Calculated properties

compound & symmetry & case & theory & result & measured \\
\hline
Lu3O3(BO3) & P-1 & - & DFT (PBE) & E_form -3.21 eV per atom & - \\
Sr2Fe2OS2F2 & I4/mmm & - & r2SCAN meta-GGA & E_form -2.38 eV per atom & - \\
SrCa3MnO5 & Cm & - & r2SCAN+U & E_form -2.94 eV per atom & - \\
Rb2LiInI6 & R-3 & - & r2SCAN+rVV10 & mean atomic volume 39.2 Å³/atom & - \\
LaAs2 & P-1 & - & r2SCAN meta-GGA & theoretical density 6.26 g cm⁻³; ΔE vs. competing phases 34 meV atom⁻¹; energy of cohesion 4.43 eV per atom; DOS(EF) 0.25 per eV per atom & LaAs2 (high-temperature LaAs2 type (above 750 C), C2/c): density = 6.389 g/cm³ (B2/b setting, gamma = 135.16 deg, X-ray diffraction) \\
8H-SiC & P63mc & - & DFT (PBE) & theoretical density 3.17 g cm⁻³; energy of cohesion 6.41 eV per atom & SiC (6H, P63mc): density = 3.21 g/cm³; SiC (zinc blende, F-43m): cohesive energy = 1185 kJ/mol \\
lutetium orthotantalate (LuTaO4) & P212121 & spin polarisation off & r2SCAN meta-GGA & mean atomic volume 11.2 Å³/atom & LuTaO4 (P2/c): volume = 11.92 Å³/atom (diffraction) \\
Pt4Se3Br2 & I-4m2 & - & r2SCAN+rVV10 & magnetization M 0.00 Bohr magnetons per atom & - \\
MnSbF8 & C2/c & - & r2SCAN+U+rVV10 & E_form -2.52 eV per atom & - \\
Ti2AuH2 & I4/mmm & - & rev-vdW-DF2 & magnetization M 0.00 Bohr magnetons per atom & - \\
KCaBi & F-43m & - & r2SCAN+rVV10 & magnetization M 0.00 Bohr magnetons per atom & - \\
D019 Ti3In & P63/mmc & - & DFT (PBE) & magnetization M 0.00 Bohr magnetons per atom & - \\
Rb4BeP2 & R-3m & start: r²SCAN & GW (G0W0@r2SCAN) & calculated energy band gap 2.24 eV & - \\
AlBS3 & P61 & - & HSEsol & calculated minimum direct band gap 3.70 eV; theoretical density 2.64 g cm⁻³; ΔE vs. competing phases 13 meV atom⁻¹ & - \\
Li3Eu3SbAs2 & P-62m & - & DFT (PBE) & E_form -1.03 eV per atom & - \\
AgPbCu2Pd3O8 & C2/m & - & r2SCAN meta-GGA & maximum local magnetic moment 0.53 Bohr magnetons; Js 0.00 T & - \\
Cs2FeGaS4 & C2 & - & r2SCAN+rVV10 & mean atomic volume 29.8 Å³/atom & - \\
Mn2Au & I4/mmm & transition: Néel & PBE disordered spins, mean field & T_N^MFA (disordered-spin method) 2352 K & - \\
LaCuSi & P-6m2 & - & r2SCAN meta-GGA & magnetization M 0.00 Bohr magnetons per atom & - \\
IrI2Cl & C2/m & - & HSE06 hybrid DFT & calculated energy band gap 2.28 eV & - \\
FeNiSi2 & P21 & - & r2SCAN meta-GGA & maximum local magnetic moment 0.50 Bohr magnetons; Js 0.00 T; unsigned degree of spin polarisation at EF 0.0 %; energy of the lowest non-ferromagnetic order relative to the ferromagnetic state -2 meV per magnetic atom & - \\
B2 thorium monotelluride & - & - & r2SCAN meta-GGA & theoretical density 10.36 g cm⁻³; ΔE vs. competing phases -72 meV atom⁻¹; energy of cohesion 5.35 eV per atom; DOS(EF) 0.43 per eV per atom & density = 10.63 g/cm³ (CsCl type, X-ray density) \\
RbOH·H2O & Cmc21 & - & r2SCAN+D3 & E_form -1.33 eV per atom & RbOH(H2O) (phase not stated): formation enthalpy = -177.8 kcal/mol (298 K) \\
LuTh5Bi3 & I4/mmm & - & r2SCAN+rVV10 & magnetization M 0.00 Bohr magnetons per atom & - \\
NiH2F4 & Fdd2 & - & HSE06 hybrid DFT & maximum local magnetic moment 1.77 Bohr magnetons; Js 0.00 T; energy of the lowest non-ferromagnetic order relative to the ferromagnetic state -14 meV per magnetic atom & - \\
thallium mononitrate (TlNO3) & Pnma & - & r2SCAN+rVV10 & calculated energy band gap 3.43 eV & - \\
PbFe3Te3 & P21/m & - & r2SCAN meta-GGA & E_form -0.13 eV per atom & - \\
CsRbAu2 & P63/mmc & - & DFT (PBE) & E_form -0.28 eV per atom & - \\
La2GaAlO6 & P21/c & - & r2SCAN meta-GGA & magnetization M 0.00 Bohr magnetons per atom & - \\
silver indium ditelluride (AgInTe2) & I-42d & - & r2SCAN with spin-orbit coupling & conduction-band-edge spin splitting calculated with r²SCAN 0.000 meV; CBM Rashba splitting parameter calculated with r²SCAN 0.02 eV Å; r2SCAN VBM valley splitting 0.000 meV & - \\
Rb2Au2Hg & Ibam & - & DFT (PBE) & mean atomic volume 40.3 Å³/atom & - \\
BaCaAu2Ge2 & P-3m1 & - & r2SCAN meta-GGA & maximum local magnetic moment 0.12 Bohr magnetons; Js 0.07 T; unsigned degree of spin polarisation at EF 2 %; energy of the lowest non-ferromagnetic order relative to the ferromagnetic state 15 meV per magnetic atom & - \\